Computed values

crystal, space group, case, theory, result, expt.
Ag2CdI4, I-42m, +2.4% biaxial strain in the (100) plane, GGA-PBEsol, lowest optical phonon at the zone centre (negative if imaginary) 30.07 cm⁻¹; mean electronic relative permittivity 5.013; long-wavelength refractive index (mean over directions) 2.239, -
Re3Si4, "I4/mmm, tetragonal", -, HSE06 hybrid DFT, lowest optical phonon at the zone centre (negative if imaginary) 60.23 cm⁻¹, -
Hf2InN, "P63/mmc, hexagonal", "+3% biaxial strain in the (11-20) plane, other dimensions held", HSE06 hybrid DFT, lowest optical phonon at the zone centre (negative if imaginary) 45.05 cm⁻¹, -
MgCd2HgS4, "P3m1, trigonal", -, r2SCAN meta-GGA, lowest optical phonon at the zone centre (negative if imaginary) 25.71 cm⁻¹; mean lattice thermal conductivity at 300 K 3.689 W/(m K); lattice thermal conductivity across the c axis at 300 K 4.783 W/(m K); mean lattice thermal conductivity at 300 K with a single isotope of each element 3.792 W/(m K), -
Ti2AlC, "R3m, rhombohedral", -, HSE06 hybrid DFT, lowest optical phonon at the zone centre (negative if imaginary) 172.4 cm⁻¹, -
Ti, P6/mmm, -0.75% uniaxial strain along [0001], GFN1-xTB (tight binding), lowest optical phonon at the zone centre (negative if imaginary) -51.54 cm⁻¹, -
Ba2ZnTe2F2, "P-4m2, tetragonal", -, SevenNet-0 (machine-learned potential), lowest optical phonon at the zone centre (negative if imaginary) 50.20 cm⁻¹, -
GaAl3P3Sb, "Amm2, orthorhombic", -, GGA-PBEsol, lowest optical phonon at the zone centre (negative if imaginary) 48.84 cm⁻¹, -
Zr2Zn3Al, "Pmm2, orthorhombic", -, GGA-PBEsol, lowest optical phonon at the zone centre (negative if imaginary) 99.20 cm⁻¹, -
LaAuO2, R-3m, +1.5% biaxial strain in the (0001) plane, MACE-MPA-0 (machine-learned potential), lowest optical phonon at the zone centre (negative if imaginary) 74.88 cm⁻¹, -
SrNiAuCd, "R3m, rhombohedral", on the lattice of SrNiAuZn, r2SCAN meta-GGA, lowest optical phonon at the zone centre (negative if imaginary) 82.53 cm⁻¹, -
lithium oxide (Li2O), "Pnma, orthorhombic", "+2.4% biaxial strain in the (001) plane, other dimensions held", r2SCAN meta-GGA, lowest optical phonon at the zone centre (negative if imaginary) 153.1 cm⁻¹; mean electronic relative permittivity 2.878; long-wavelength refractive index (mean over directions) 1.697, "unstrained Li2O (Fm-3m): electronic permittivity 2.68 (infrared reflectivity), refractive index 1.64 (at 590 nm)"
Ga2STe2, Imm2, -, r2SCAN meta-GGA, lowest optical phonon at the zone centre (negative if imaginary) 64.79 cm⁻¹; mean electronic relative permittivity 7.686; long-wavelength refractive index (mean over directions) 2.772, -
Ti4Fe, I4/m, at 6 GPa, EAM (force field), lowest optical phonon at the zone centre (negative if imaginary) 151.8 cm⁻¹, -
K4IBrCl2F4, "Amm2, orthorhombic", -1.5% biaxial strain in the (001) plane, r2SCAN meta-GGA, lowest optical phonon at the zone centre (negative if imaginary) 49.18 cm⁻¹; mean electronic relative permittivity 2.535; long-wavelength refractive index (mean over directions) 1.592, -
MgScPt, "Cmcm, orthorhombic", -, BEEF-vdW, lowest optical phonon at the zone centre (negative if imaginary) 64.88 cm⁻¹, -